{"formula": "monoclinic ordered Sn0.5Ge0.5Se0.5Te0.5", "sg": "P2_1/m", "xc": "B3LYP", "computed band-gap energy [eV]": 1.13}
{"formula": "orthorhombic Na2CuAs", "sg": "Cmcm", "case": "+2% uniaxial strain along [001]", "xc": "HSE06", "computed band-gap energy [eV]": 1.24}
{"formula": "orthorhombic V2CuS4", "sg": "Imm2", "xc": "HSE06", "computed band-gap energy [eV]": 0.00, "measured": "V2CuS4 (spinel, Fd-3m): band gap 0 eV (a metal, no gap)"}
{"formula": "PbS2", "sg": "I4/mcm", "xc": "HISS+SOC", "computed band-gap energy [eV]": 0.50}
{"formula": "tetragonal ordered YOBr0.5I0.5", "sg": "P4mm", "xc": "LDA (VWN)", "computed band-gap energy [eV]": 3.30}
{"formula": "orthorhombic Ta2O5 (tantalum(V) oxide)", "sg": "Pmmn", "case": "+1.6% biaxial strain in the (100) plane", "xc": "HSE06", "computed band-gap energy [eV]": 4.07, "measured": "Ta2O5 (phase not stated): band gap 4.0 eV (n-type)"}
{"formula": "tetragonal AgCuIn2Te4", "sg": "I-42m", "case": "-1% biaxial strain in the (001) plane", "xc": "N12", "computed band-gap energy [eV]": 0.00}
{"formula": "monoclinic SrCa2TeSe2", "sg": "Cm", "xc": "HSE06", "computed band-gap energy [eV]": 2.63}
{"formula": "CdZn4Se4Te", "sg": "R3m", "case": "-1.6% biaxial strain in the (11-20) plane", "xc": "rVV10", "computed band-gap energy [eV]": 0.00}
{"formula": "trigonal La3In2Al", "sg": "P-3m1", "xc": "HSE06", "computed band-gap energy [eV]": 0.00}
{"formula": "CdZnTe2", "sg": "R3m", "xc": "GW (G0W0@r²SCAN)", "computed band-gap energy [eV]": 1.83}
{"formula": "CaCl2", "sg": "R-3m", "xc": "HSE06+D3(BJ)", "computed band-gap energy [eV]": 6.69, "measured": "CaCl2 (Pnnm): band gap 10.5 eV (single crystal, XPS and quantum yield)"}
{"formula": "orthorhombic ordered Hf0.5Ti0.5O2", "sg": "Pmc2_1", "xc": "SCAN0", "computed band-gap energy [eV]": 5.44, "measured": "Hf0.5Ti0.5O2 (orthorhombic, Pbcn): optical gap 3.42 eV (nanostructure, nanocrystalline sputtered film, allowed indirect transition, optical transmission)"}
{"formula": "rhombohedral K4CdBi2", "sg": "R-3m", "xc": "HSE06@PBE", "computed band-gap energy [eV]": 0.88}
{"formula": "L12 Pt3Ag", "sg": "Pm-3m", "xc": "PBEsol+SOC", "computed band-gap energy [eV]": 0.00}
{"formula": "BaLi2Se2", "sg": "I4/mmm", "xc": "HSE06", "computed band-gap energy [eV]": 2.57}
{"formula": "tetragonal Ti4VC4", "sg": "I4/m", "case": "on the lattice of Ti4HfC4", "xc": "optB88-vdW", "computed band-gap energy [eV]": 0.00}
{"formula": "trigonal NbGaF6", "sg": "P312", "case": "+1.6% biaxial strain in the (0001) plane", "xc": "HSE03", "computed band-gap energy [eV]": 3.89}
{"formula": "ScGaAl2N4", "sg": "Cmmm", "case": "+1.5% uniaxial strain along [100]", "xc": "HSE06", "computed band-gap energy [eV]": 3.42}
{"formula": "monoclinic ordered GeS0.2Se0.2Te0.6", "sg": "Cm", "case": "+2% biaxial strain in the (001) plane", "xc": "LDA", "computed band-gap energy [eV]": 0.30}
{"formula": "rhombohedral InGa3AsBi3", "sg": "R3m", "xc": "HSE06", "computed band-gap energy [eV]": 0.00}
{"formula": "monoclinic InCl2I", "sg": "C2/m", "xc": "rVV10", "computed band-gap energy [eV]": 1.97}
{"formula": "layered perovskite strontium orthotitanate", "xc": "HISS", "computed band-gap energy [eV]": 4.25, "measured": "band gap 3.52 eV (powder, 295 K, diffuse reflectance)"}
{"formula": "tetragonal Ni5SbTe2", "sg": "I4/mmm", "xc": "HISS", "computed band-gap energy [eV]": 0.00}